Calculated properties

When Na2AuP (Cmcm) is calculated with GGA-PBE, the lowest optical phonon frequency at Γ (imaginary shown as negative) is 29.92 1/cm.
When Cs<sub>4</sub>MgAs<sub>2</sub>Cl<sub>12</sub> (R-3m, No. 166) (+1% biaxial (10-10) strain at constant perpendicular cell length) is calculated with PBE+D3(BJ), the m<sub>h</sub>* (harmonic average over directions) is 1.959 m0.
When Au3In3Sb2 (Pmm2) is calculated with GGA-PBE, the formation energy is -0.06 eV/atom.
In experiments on LaMnO3 (orthorhombic perovskite, Pnma), the ordered moment is 3.87 μB (powder, for Mn, earlier experiment). When rhombohedral lanthanum manganite is calculated with WC, the largest atomic spin magnetic moment is 3.555 μB.
We ran HSE06@PBE on calcite-type AlBO3 (R-3c) (-1.5% biaxial strain in the (0001) plane) and found that its calculated VBM–CBM gap is 8.04 eV.
We ran GGA-PBEsol on ordered Sc<sub>0.5</sub>In<sub>0.5</sub>N (R-3m, No. 166) (+1% biaxial (0001) strain at constant perpendicular cell length) and found that its calculated lowest direct band-gap energy E<sub>dir</sub> is 1.271 eV.
We ran LAK on CdInAlO<sub>4</sub> (R3m, No. 160) and found that its formation energy is -2.24 eV/atom.
When ZrMoN<sub>2</sub> (P-6m2, No. 187) is calculated with GGA-PBE, the density of states within about 0.2 eV of the Fermi energy is 0.404 states/eV per atom and the average Fermi velocity is 4.381 10⁵ m/s.
We ran LDA on SrSnO<sub>2</sub> (P2<sub>1</sub>/m, No. 11) (remark: without LO-TO splitting) and found that its ω<sub>max</sub>(Γ) is 560 1/cm.
We ran PET-MAD-S 1.6 (machine-learned potential) on ordered InP<sub>0.25</sub>Sb<sub>0.75</sub> (Pmm2, No. 25) and found that its polycrystalline shear modulus in the Voigt-Reuss-Hill approximation is 22.24 GPa and its VRH Young's modulus is 57.66 GPa.
We ran LDA on MnRhIn<sub>2</sub> (Fm-3m, No. 225) (at 3 GPa) and found that its calculated VBM–CBM gap is 0.00 eV.
We ran SevenNet-l3i5 (machine-learned potential) on ErNbO4 (I-4m2) (-1% biaxial strain in the (001) plane) and found that its V/N is 14.8 A^3/atom.